Simulation summary

Formula & Symmetry & Functional & ΔE$_f$ [eV atom⁻¹] & observed \\
\hline
TiNi$_6$Sb & P4/mmm, #123 & MACE-MPA-0 (machine-learned potential) & -0.30 & - \\
KVN$_2$ & Fd$\bar{3}$m, #227 & DFT-PBEsol & -0.83 & - \\
Y$_2$Pt$_4$ZnAl$_3$ & P$\bar{4}$m2, #115 & DFT-r2SCAN & -1.14 & - \\
strontium orthoplumbate (Sr$_2$PbO$_4$) & Cmce, #64 & DFT-PBEsol & -2.11 & Sr2PbO4 (Pbam): formation enthalpy -1565 kJ/mol, or -2.317 eV/atom (powder, 298.15 K, isoperibol solution calorimetry in 6M HCl) \\
Lu$_2$ScInN & P4/mmm, #123 & PET-OMat-S (machine-learned potential) & -1.07 & - \\
CaSnTe$_2$ & P4/mmm, #123 & RPA@r2SCAN & -1.05 & - \\
VWB2 & Amm2 & DFT-r2SCAN & -0.69 & - \\
Pd$_2$SbTe$_3$ & P$\bar{3}$m1, #164 & DFT-HSE06 & -0.39 & - \\